Relaxed structures from a DFT study of B on Ta's site in LiTaO3 (R3c)

They can include metastable forms and reference structures, such as a clean host or a free molecule. Learned potentials proposed many of the starting structures, and made any amorphous part.

A periodic cell (BLi16O48Ta15, charge +4), relaxed in DD-RSH-CAM with forces of up to 0.34 eV/Å left:
80
Lattice="5.1374 -8.8982 0 -5.1374 -8.8982 0 -5.1374 -2.9661 -9.201" pbc="T T T"
Li -2.589 -16.323 -9.138
Li -7.67 -16.244 -9.148
Li -5.06 -11.884 -9.144
Ta -5.112 -14.813 -8.506
Ta -7.697 -10.399 -8.492
Ta -2.504 -10.363 -8.48
Ta -5.135 -5.891 -8.494
O -4.297 -19.641 -7.583
B 0.038 -11.849 -7.609
O -1.325 -11.699 -7.593
O -4.551 -4.201 -7.608
O -4.082 -10.686 -7.46
O -7.172 -8.861 -7.468
O -4.064 -7.099 -7.463
O -4.102 -16.045 -7.432
O -6.686 -15.068 -7.436
O -1.573 -14.987 -7.439
O -4.55 -13.319 -7.436
O -6.737 -11.662 -7.434
O -1.894 -8.886 -7.437
Li -5.056 -17.759 -7.015
Li -7.703 -13.388 -7.035
Li -2.588 -13.307 -7.029
Li -5.106 -8.889 -6.904
Ta -2.517 -16.289 -6.174
Ta -5.156 -11.837 -6.167
Ta -2.539 -7.423 -6.17
Li -5.104 -14.813 -5.624
O -3.592 -17.558 -5.167
O -3.112 -14.72 -5.182
O -6.195 -13.133 -5.175
O -5.741 -10.301 -5.21
O -3.556 -8.704 -5.203
O -0.895 -7.685 -5.174
O -6.04 -7.61 -5.193
O -3.103 -5.839 -5.168
O -0.678 -12.907 -5.082
O -3.545 -12.131 -5.132
O -0.026 -11.833 -5.011
O -0.75 -10.804 -5.018
Li -2.787 -10.443 -4.454
Li -4.968 -6.029 -4.452
Li -2.466 -19.061 -4.417
Ta -5.109 -8.87 -3.923
Ta -2.815 -13.375 -3.739
Ta 0.125 -8.646 -3.738
Ta -2.367 -4.663 -3.72
O 1.002 -13.587 -2.957
O 1.059 -10.146 -2.96
O -2.008 -2.948 -2.984
O -1.56 -18.036 -2.875
O -1.536 -14.539 -2.949
O -1.976 -11.818 -2.94
O -4.093 -10.121 -2.872
O -1.521 -9.144 -2.94
O -4.532 -7.371 -2.872
O -4.302 -13.486 -2.706
O 0.776 -7.301 -2.71
O -1.535 -5.893 -2.698
Li -2.389 -16.297 -2.266
Li -5.201 -11.712 -2.299
Li -2.61 -7.551 -2.275
Li 0.05 -11.86 -2.245
Ta 0.029 -14.764 -1.582
Ta -2.498 -10.396 -1.584
Ta 2.547 -10.391 -1.585
Ta 0.036 -5.925 -1.368
Li -5.11 -8.891 -1.107
O -1.032 -16.086 -0.693
O -3.108 -8.805 -0.69
O -0.911 -1.763 -0.703
O -0.611 -13.264 -0.604
O 1.574 -11.693 -0.604
O -3.531 -11.616 -0.555
O -0.885 -10.581 -0.594
O 2.013 -8.882 -0.56
O -3.533 -6.141 -0.55
O -0.942 -7.245 -0.445
O 1.669 -6.103 -0.447
O -0.63 -4.419 -0.445

A periodic cell (BLi16O48Ta15, charge +2), relaxed in HSE06 with forces of up to 0.24 eV/Å left:
80
Lattice="5.1374 -8.8982 0 -5.1374 -8.8982 0 -5.1374 -2.9661 -9.201" pbc="T T T"
Li -7.66 -16.262 -9.137
Li -5.078 -11.854 -9.116
Li -7.679 -7.449 -9.117
Ta -5.083 -14.818 -8.508
Ta -7.695 -10.389 -8.488
Ta -2.486 -10.388 -8.487
Ta -5.138 -5.92 -8.513
O -1.297 -11.712 -7.635
O -4.528 -4.241 -7.575
O -4.262 -19.66 -7.529
O -1.57 -15.004 -7.458
B 0.071 -11.879 -7.539
O -6.728 -11.654 -7.452
O -4.096 -10.681 -7.477
O -1.915 -8.895 -7.454
O -7.134 -8.837 -7.481
O -4.089 -7.166 -7.481
O -4.118 -16.046 -7.39
O -6.711 -15.071 -7.448
O -4.56 -13.332 -7.394
Li -7.683 -13.372 -7.028
Li -5.123 -8.883 -6.859
Li -2.223 -13.238 -6.728
Li -0.038 -9.199 -6.708
Ta -2.528 -16.304 -6.163
Ta -5.135 -11.826 -6.158
Ta -2.554 -7.408 -6.192
Li -5.058 -14.814 -5.611
O -3.566 -17.578 -5.161
O -3.069 -14.686 -5.201
O -6.234 -13.138 -5.204
O -5.778 -10.279 -5.224
O -3.551 -8.722 -5.209
O -0.916 -7.696 -5.185
O -6.029 -7.586 -5.187
O -3.167 -5.826 -5.213
O -1.011 -12.861 -5.1
O -3.596 -12.056 -5.074
O -0.723 -10.48 -5.074
O -0.117 -11.761 -4.888
Li 0.036 -14.643 -4.603
Li -2.589 -10.429 -4.545
Li -2.467 -19.042 -4.422
Ta -5.08 -8.86 -3.908
Ta -2.673 -13.334 -3.779
Ta 0.034 -8.795 -3.795
Ta -2.397 -4.662 -3.761
O 0.967 -13.595 -2.988
O -2.009 -2.966 -2.985
O -1.576 -18.044 -2.886
O -1.548 -14.591 -2.891
Li 0.026 -11.872 -2.892
O -1.96 -11.79 -2.852
O 1.053 -10.195 -2.939
O -4.25 -13.509 -2.76
O -4.11 -10.13 -2.838
O -1.573 -9.07 -2.828
O -4.505 -7.39 -2.832
O 0.723 -7.378 -2.768
O -1.548 -5.899 -2.755
Li -2.428 -16.328 -2.294
Li -5.163 -11.76 -2.317
Li -2.607 -7.52 -2.196
Ta 0.026 -14.755 -1.573
Ta 2.54 -10.413 -1.581
Ta -2.485 -10.389 -1.542
Ta 0.085 -5.952 -1.47
Li -5.105 -8.89 -1.073
O -1.005 -16.114 -0.679
O -0.898 -1.76 -0.708
O -0.633 -13.288 -0.564
O 1.619 -11.724 -0.558
O 1.988 -8.891 -0.578
O -3.163 -8.797 -0.64
O -3.506 -6.112 -0.558
O -3.516 -11.642 -0.53
O -0.895 -10.527 -0.514
O -0.954 -7.23 -0.484
O 1.699 -6.132 -0.501
O -0.609 -4.426 -0.509

A periodic cell (BLi16O48Ta15, charge +2), relaxed in DD-RSH-CAM with forces of up to 0.31 eV/Å left:
80
Lattice="5.1374 -8.8982 0 -5.1374 -8.8982 0 -5.1374 -2.9661 -9.201" pbc="T T T"
Li -7.656 -16.267 -9.148
Li -5.083 -11.854 -9.13
Li -7.677 -7.448 -9.126
Ta -5.086 -14.815 -8.505
Ta -7.695 -10.39 -8.494
Ta -2.488 -10.393 -8.49
Ta -5.134 -5.921 -8.52
B 0.068 -11.877 -7.555
O -1.29 -11.698 -7.647
O -4.546 -4.237 -7.598
O -4.257 -19.673 -7.548
O -1.554 -15.015 -7.461
O -6.724 -11.639 -7.455
O -4.085 -10.7 -7.475
O -1.93 -8.903 -7.454
O -7.156 -8.839 -7.478
O -4.08 -7.148 -7.481
O -4.106 -16.022 -7.39
O -6.705 -15.085 -7.447
O -4.585 -13.333 -7.393
Li -7.68 -13.374 -7.043
Li -5.127 -8.884 -6.867
Li -2.209 -13.241 -6.722
Li -0.038 -9.199 -6.715
Ta -2.527 -16.295 -6.166
Ta -5.139 -11.831 -6.16
Ta -2.55 -7.413 -6.196
Li -5.053 -14.816 -5.606
O -3.575 -17.55 -5.158
O -3.05 -14.682 -5.202
O -6.245 -13.125 -5.204
O -5.757 -10.283 -5.221
O -3.562 -8.703 -5.208
O -0.925 -7.714 -5.188
O -6.043 -7.603 -5.185
O -3.145 -5.84 -5.202
O -1.02 -12.843 -5.078
O -3.613 -12.077 -5.07
O -0.727 -10.488 -5.055
O -0.13 -11.757 -4.87
Li 0.042 -14.641 -4.602
Li -2.594 -10.439 -4.557
Li -2.455 -19.016 -4.42
Ta -5.078 -8.86 -3.912
Ta -2.672 -13.333 -3.776
Ta 0.034 -8.795 -3.793
Ta -2.397 -4.661 -3.759
O 0.974 -13.612 -2.986
O -2.02 -2.974 -2.975
O -1.564 -18.055 -2.885
O -1.548 -14.577 -2.884
Li 0.03 -11.872 -2.87
O 1.063 -10.177 -2.94
O -1.977 -11.79 -2.848
O -4.103 -10.116 -2.839
O -1.562 -9.078 -2.822
O -4.523 -7.397 -2.825
O 0.703 -7.384 -2.759
O -4.231 -13.526 -2.748
O -1.543 -5.878 -2.746
Li -2.428 -16.33 -2.301
Li -5.154 -11.757 -2.324
Li -2.607 -7.525 -2.203
Ta 0.02 -14.759 -1.571
Ta 2.546 -10.413 -1.582
Ta -2.487 -10.385 -1.543
Ta 0.083 -5.954 -1.466
Li -5.104 -8.887 -1.081
O -1.014 -16.103 -0.68
O -0.902 -1.771 -0.713
O -0.613 -13.29 -0.56
O 1.609 -11.704 -0.557
O 2.006 -8.895 -0.58
O -3.153 -8.797 -0.645
O -3.514 -6.124 -0.561
O -3.519 -11.628 -0.53
O -0.907 -10.54 -0.511
O -0.964 -7.218 -0.48
O 1.682 -6.151 -0.495
O -0.589 -4.427 -0.506

A periodic cell (BLi16O48Ta15, charge +3, atomic moments summing to 0.9 μB), relaxed in r2SCAN with forces of up to 0.58 eV/Å left:
80
Lattice="5.1374 -8.8982 0 -5.1374 -8.8982 0 -5.1374 -2.9661 -9.201" pbc="T T T"
Li -2.572 -16.328 -9.114
Li -7.656 -16.247 -9.137
Li -5.057 -11.863 -9.119
Ta -5.089 -14.805 -8.486
Ta -7.686 -10.399 -8.493
Ta -2.486 -10.374 -8.476
Ta -5.141 -5.892 -8.494
O -1.317 -11.712 -7.603
O -4.521 -4.222 -7.574
O -4.271 -19.634 -7.527
O -6.711 -15.046 -7.463
O -1.601 -14.985 -7.463
B 0.059 -11.858 -7.546
O -6.722 -11.692 -7.462
O -4.102 -10.647 -7.474
O -7.101 -8.857 -7.48
O -1.875 -8.872 -7.454
O -4.095 -7.154 -7.476
O -4.113 -16.102 -7.447
O -4.487 -13.319 -7.426
Li -7.71 -13.374 -6.996
Li -5.053 -17.825 -6.932
Li -5.105 -8.891 -6.878
Li -2.438 -13.251 -6.816
Ta -2.516 -16.304 -6.178
Ta -5.139 -11.825 -6.163
Ta -2.553 -7.412 -6.183
Li -5.09 -14.805 -5.443
O -3.581 -17.617 -5.201
O -3.112 -14.721 -5.193
O -6.208 -13.144 -5.197
O -5.776 -10.281 -5.229
O -3.545 -8.73 -5.218
O -0.899 -7.671 -5.184
O -6.021 -7.568 -5.199
O -3.164 -5.811 -5.214
O -0.943 -12.994 -5.129
O -3.552 -12.075 -5.112
O -0.781 -10.684 -5.068
O -0.135 -11.833 -4.983
Li 0.06 -14.724 -4.553
Li -2.696 -10.418 -4.468
Li -2.483 -19.101 -4.431
Ta -5.098 -8.851 -3.919
Ta -2.707 -13.354 -3.769
Ta 0.093 -8.734 -3.782
Ta -2.409 -4.646 -3.755
O 0.967 -13.555 -2.965
O 1.042 -10.203 -2.952
O -1.981 -2.939 -3.004
O -1.58 -18.013 -2.888
O -1.555 -14.61 -2.905
O -1.935 -11.818 -2.878
O -4.107 -10.141 -2.868
O -1.567 -9.115 -2.923
O -4.483 -7.37 -2.865
O -4.277 -13.505 -2.766
O 0.758 -7.348 -2.764
O -1.546 -5.903 -2.752
Li 0.043 -11.867 -2.313
Li -5.173 -11.755 -2.31
Li -2.421 -16.305 -2.246
Li -2.588 -7.529 -2.231
Ta 0.032 -14.761 -1.582
Ta -2.489 -10.399 -1.569
Ta 2.545 -10.399 -1.59
Ta 0.06 -5.925 -1.424
Li -5.104 -8.893 -1.062
O -0.992 -16.118 -0.667
O -3.149 -8.807 -0.664
O -0.896 -1.738 -0.698
O -0.625 -13.259 -0.608
O 1.596 -11.727 -0.611
O -0.866 -10.543 -0.574
O 1.989 -8.871 -0.58
O -3.501 -6.118 -0.551
O -3.524 -11.649 -0.547
O -0.943 -7.259 -0.491
O 1.703 -6.103 -0.493
O -0.638 -4.412 -0.495
